First-principles data

Task: estimate the HSE06@PBE result for orthorhombic Li2CPN in Fmm2.
Answer: theoretical band gap 2.93 eV

Experiment gives bulk NiSi (Pnma) a band gap of 0 eV (a metal, no gap).
Task: estimate the GGA-PBE result for a (001) slab of B20 nickel monosilicide in P213 (film 4.5 angstroms in thickness).
Answer: theoretical band gap 0.00 eV

Task: estimate the GGA-PBE result for a (100) slab of monoclinic YSc5N6 in C2/m (film 4.9 angstroms in thickness).
Answer: theoretical band gap 0.00 eV

Q: What does GGA-PBE give for a (100) slab of monoclinic HZO (HfZrO4) in P21 (film 15.1 angstroms in thickness)?
A: The theoretical band gap is 3.54 eV.

In experiments on bulk AlSb (cubic, F-43m), the band gap is 1.62 eV (298 K).
Q: What does r²SCAN give for a (110) slab of B3 aluminum antimonide (film 13.1 angstroms in thickness)?
A: The theoretical band gap is 0.86 eV.

Task: estimate the GGA-PBE result for a sheet of HfSn3S4Se2Te2.
Answer: theoretical band gap 0.00 eV

As measured, GaAlO3 (alloy, R-3c) has a band gap of 6.45 eV (film, XPS energy-loss onset).
Task: estimate the HSE06@PBE result for rhombohedral GaAlO3 in R3c.
Answer: theoretical band gap 5.68 eV

Q: What does LDA give for Ti8C2SeS in C222?
A: The theoretical band gap is 0.00 eV.

Task: estimate the LDA result for a sheet of AlIn3Se4 in P1 (2 layers).
Answer: theoretical band gap 1.36 eV

When NaBr (Fm-3m) is measured, the band gap is 7.5 eV (NaCl structure, approximate value).
Task: estimate the HSE result for rock-salt NaBr in Fm-3m.
Answer: theoretical band gap 5.28 eV

In the lab, AlGa2N3 (alloy, P63mc) shows a band gap of 4.09 eV (film, photoluminescence peak).
Q: What does HSE06@PBE give for AlGa2N3 in Fmm2?
A: The theoretical band gap is 2.10 eV.

Experimentally, bulk SiO2 (phase not stated) has a band gap of 9.0 eV (300 K).
Task: estimate the HSE06@PBE result for a (001) slab of low cristobalite (silica) (film 6.9 angstroms in thickness).
Answer: theoretical band gap 5.51 eV